| formula | space group | case | functional | result | expt. |
|---|---|---|---|---|---|
| GaAlN2 | P3m1 | -1.5% [0001] uniaxial strain | DFT (PBE) | lattice constant a 3.181 Å; lattice constant c 20.25 Å; density 4.667 g/cm³; mean distance to the nearest neighbour 1.915 Å; shortest distance from Ga to its first shell of neighbours 1.944 Å; longest distance from Ga to its first shell of neighbours 1.972 Å | - |
| CdZnO2 | Pmc2_1 | biaxially strained by +0.75% in the (010) plane | DFT (PBEsol) | lattice constant a 3.405 Å; lattice constant b 5.932 Å; lattice constant c 5.532 Å; density 6.234 g/cm³; mean distance to the nearest neighbour 2.029 Å; shortest distance from Cd to its first shell of neighbours 2.186 Å | - |
| La2MoN2O2 | P-6m2 | external pressure of 2.5 GPa | DFT (PBE) | lattice constant a 3.504 Å; lattice constant c 9.950 Å; density 6.809 g/cm³; mean distance to the nearest neighbour 2.225 Å; shortest distance from O to its first shell of neighbours 2.086 Å; longest distance from O to its first shell of neighbours 2.086 Å | - |
| Sr2TiNbO6 | P4/mmm | biaxially strained by -3% in the (001) plane | DFT (PBE) | lattice constant a 3.886 Å; lattice constant c 8.155 Å; density 5.555 g/cm³; mean distance to the nearest neighbour 2.116 Å; shortest distance from Ti to its first shell of neighbours 1.943 Å; longest distance from Ti to its first shell of neighbours 2.029 Å | - |
| monoclinic tantalum ditelluride | C2/m | -3% [100] uniaxial strain | PBE+D3(BJ) | lattice constant a 14.06 Å; lattice constant b 3.641 Å; lattice constant c 9.263 Å; density 9.730 g/cm³; mean distance to the nearest neighbour 2.734 Å; shortest distance from Ta to its first shell of neighbours 2.668 Å | TaTe2 (C2/m): a = 14.76, b = 3.63, c = 9.32 Å (X-ray diffraction at room temperature, on the paper's own axes); unstrained TaTe2 (C2/m): density 9.4 g/cm³ |
| Co3NiSi8 | I4/mmm | biaxially strained by +2.25% in the (001) plane | DFT (PBEsol) | lattice constant a 5.458 Å; lattice constant c 10.40 Å; density 4.936 g/cm³; mean distance to the nearest neighbour 2.319 Å; shortest distance from Co to its first shell of neighbours 2.316 Å; longest distance from Co to its first shell of neighbours 2.321 Å | - |
| Ba2Sb | I4/mmm | - | DFT (PBE) | lattice constant a 5.288 Å; lattice constant c 19.04 Å; density 4.945 g/cm³; mean distance to the nearest neighbour 3.585 Å; shortest distance from Sb to its first shell of neighbours 3.544 Å; longest distance from Sb to its first shell of neighbours 3.844 Å | a = 5.22, c = 18.46 Å (La2Sb type, X-ray diffraction), density 5.23 g/cm³ (La2Sb type, X-ray diffraction) |
| Pb2TiSiO6 | P4/mmm | external pressure of 2.5 GPa | DFT (PBE) | lattice constant a 5.374 Å; lattice constant c 3.924 Å; density 8.592 g/cm³; mean distance to the nearest neighbour 2.029 Å; shortest distance from Pb to its first shell of neighbours 2.687 Å; longest distance from Pb to its first shell of neighbours 2.733 Å | - |
| Mn5Pt2Pd3 | P2/m | - | DFT (PBE) | lattice constant a 6.873 Å; lattice constant b 2.976 Å; lattice constant c 7.455 Å; density 10.78 g/cm³; mean distance to the nearest neighbour 2.704 Å; β of the conventional cell 96.26 ° | - |
| Cd5HgTe6 | C2/m | at 3 GPa | DFT (PBE) | lattice constant a 22.18 Å; lattice constant b 4.230 Å; lattice constant c 7.442 Å; density 7.648 g/cm³; mean distance to the nearest neighbour 2.897 Å; shortest distance from Te to its first shell of neighbours 2.770 Å | - |
| Ru2GaP | P2_1 | -3% [001] uniaxial strain | DFT (PBEsol) | lattice constant a 4.782 Å; lattice constant b 4.804 Å; lattice constant c 4.660 Å; density 9.418 g/cm³; mean distance to the nearest neighbour 2.333 Å; shortest distance from Ru to its first shell of neighbours 2.289 Å | - |
| zinc silicon nitride | R3m | - | DFT (PBEsol) | lattice constant a 3.061 Å; lattice constant c 15.47 Å; density 4.818 g/cm³; mean distance to the nearest neighbour 1.781 Å | - |
| W2Al | P4_2/mnm | biaxially strained by +1% in the (110) plane | DFT (PBE) | lattice constant a 9.616 Å; lattice constant c 5.064 Å; density 14.00 g/cm³; mean distance to the nearest neighbour 2.578 Å; shortest distance from W to its first shell of neighbours 2.516 Å; longest distance from W to its first shell of neighbours 3.200 Å | - |
| MoCrBi4 | C2 | +3% [001] uniaxial strain | DFT (PBEsol) | lattice constant a 12.38 Å; lattice constant b 6.715 Å; lattice constant c 9.611 Å; density 10.64 g/cm³; mean distance to the nearest neighbour 2.797 Å; shortest distance from Mo to its first shell of neighbours 2.778 Å | - |
| Pb3ZrTi2O9 | Pmm2 | - | DFT (r2SCAN) | lattice constant a 3.979 Å; lattice constant b 11.83 Å; lattice constant c 4.320 Å; density 7.779 g/cm³; mean distance to the nearest neighbour 2.024 Å; shortest distance from O to its first shell of neighbours 1.761 Å | - |
| VGe2Sb | R3m | biaxially strained by +1.6% in the (0001) plane | DFT (PBEsol) | lattice constant a 3.690 Å; lattice constant c 19.88 Å; density 6.757 g/cm³; mean distance to the nearest neighbour 2.583 Å; shortest distance from Ge to its first shell of neighbours 2.531 Å; longest distance from Ge to its first shell of neighbours 3.037 Å | - |
| O3-type sodium cobalt oxide | - | - | DFT (PBEsol) | lattice constant a 2.890 Å; lattice constant c 15.38 Å; density 5.100 g/cm³; mean distance to the nearest neighbour 2.023 Å; shortest distance from Na to its first shell of neighbours 2.314 Å; longest distance from Na to its first shell of neighbours 2.314 Å | a = 2.88, c = 15.58 Å (rhombohedral, ABCABC oxygen packing, powder) |
| TiTa | Pmmn | - | DFT (PBEsol) | lattice constant a 2.740 Å; lattice constant b 4.710 Å; lattice constant c 5.356 Å; density 10.99 g/cm³; mean distance to the nearest neighbour 2.740 Å | - |
| antimony sulfide | Pnma | -0.75% [010] uniaxial strain | PBE+D3(BJ) | lattice constant a 11.20 Å; lattice constant b 3.817 Å; lattice constant c 10.96 Å; density 4.815 g/cm³; mean distance to the nearest neighbour 2.542 Å; shortest distance from S to its first shell of neighbours 2.503 Å | Sb2S3 (Pnma): a = 11.292, b = 3.828, c = 11.205 Å (128 K, diffraction, on the paper's own axes); unstrained Sb2S3 (Pnma): density 4610 kg/m³ |
| Mo2SeTe3 | P-6m2 | biaxially strained by +1% in the (0001) plane | rev-vdW-DF2 | lattice constant a 3.510 Å; lattice constant c 27.47 Å; density 7.407 g/cm³; mean distance to the nearest neighbour 2.679 Å; shortest distance from Mo to its first shell of neighbours 2.579 Å; longest distance from Mo to its first shell of neighbours 2.735 Å | - |
| Mg2CdZn3O6 | P3m1 | - | DFT (PBE) | lattice constant a 3.094 Å; lattice constant c 15.27 Å; density 5.946 g/cm³; mean distance to the nearest neighbour 2.169 Å | - |
| ZrTaNbN3 | C2/c | +1% [001] uniaxial strain | DFT (PBE) | lattice constant a 5.531 Å; lattice constant b 9.362 Å; lattice constant c 5.509 Å; density 9.974 g/cm³; mean distance to the nearest neighbour 2.197 Å; shortest distance from Nb to its first shell of neighbours 2.226 Å | - |
| Sn2Si3C5 | R3m | - | DFT (PBEsol) | lattice constant a 3.272 Å; lattice constant c 40.45 Å; density 5.070 g/cm³; mean distance to the nearest neighbour 1.948 Å | - |
| Na4LiF5 | R-3m | +1% [0001] uniaxial strain | DFT (PBEsol) | lattice constant a 3.188 Å; lattice constant c 39.80 Å; density 2.757 g/cm³; mean distance to the nearest neighbour 2.256 Å; shortest distance from Na to its first shell of neighbours 2.300 Å; longest distance from Na to its first shell of neighbours 2.301 Å | - |
| WReSe2Te2 | P3m1 | - | r2SCAN+D3(BJ) | lattice constant a 3.458 Å; lattice constant c 13.35 Å; density 9.410 g/cm³; mean distance to the nearest neighbour 2.586 Å | - |
| CaRh2 | Fd-3m | at 7.5 GPa | DFT (PBE) | lattice constant a 7.430 Å; density 7.963 g/cm³; mean distance to the nearest neighbour 2.778 Å; shortest distance from Rh to its first shell of neighbours 2.627 Å; longest distance from Rh to its first shell of neighbours 2.627 Å; change in volume -5.189 % | CaRh2 (Fd-3m) at ambient pressure: a = 7.533 Å (powder) |
| LaLuAl2O6 | P-3m1 | external pressure of 9 GPa | DFT (r2SCAN) | lattice constant a 3.468 Å; lattice constant c 11.34 Å; density 6.522 g/cm³; mean distance to the nearest neighbour 1.914 Å; shortest distance from Lu to its first shell of neighbours 2.216 Å; longest distance from Lu to its first shell of neighbours 2.216 Å | - |
| Ti3B2Si | P6_3/mmc | biaxially strained by +0.8% in the (0001) plane | DFT (PBE) | lattice constant a 3.173 Å; lattice constant c 18.28 Å; density 4.028 g/cm³; mean distance to the nearest neighbour 2.304 Å; shortest distance from Si to its first shell of neighbours 2.702 Å; longest distance from Si to its first shell of neighbours 2.702 Å | - |
| TaTi3Si4 | Pmmm | -1% uniaxial strain along [001] | DFT (PBEsol) | lattice constant a 3.571 Å; lattice constant b 4.334 Å; lattice constant c 7.482 Å; density 6.266 g/cm³; mean distance to the nearest neighbour 2.578 Å; shortest distance from Si to its first shell of neighbours 2.558 Å | - |
| chalcopyrite zinc tin phosphide | - | -3% [001] uniaxial strain | DFT (PBEsol) | lattice constant a 5.682 Å; lattice constant c 10.94 Å; density 4.625 g/cm³; mean distance to the nearest neighbour 2.394 Å; shortest distance from Sn to its first shell of neighbours 2.510 Å; longest distance from Sn to its first shell of neighbours 2.510 Å | unstrained ZnSnP2 (I-42d): a = 5.65, c = 11.3 Å; unstrained ZnSnP2 (chalcopyrite, I-42d): density 4.53 g/cm³ (from lattice constants) |
| Hf2SiN4 | I-42d | biaxially strained by -2.4% in the (001) plane | DFT (PBE) | lattice constant a 7.085 Å; lattice constant c 6.738 Å; density 8.662 g/cm³; mean distance to the nearest neighbour 1.836 Å; shortest distance from Si to its first shell of neighbours 1.744 Å; longest distance from Si to its first shell of neighbours 1.744 Å | - |
| InGa2AlO6 | R3 | R3 ordering, 46% unlike pairs | DFT (PBEsol) | lattice constant a 5.089 Å; lattice constant c 13.48 Å; density 6.218 g/cm³; mean distance to the nearest neighbour 1.935 Å | - |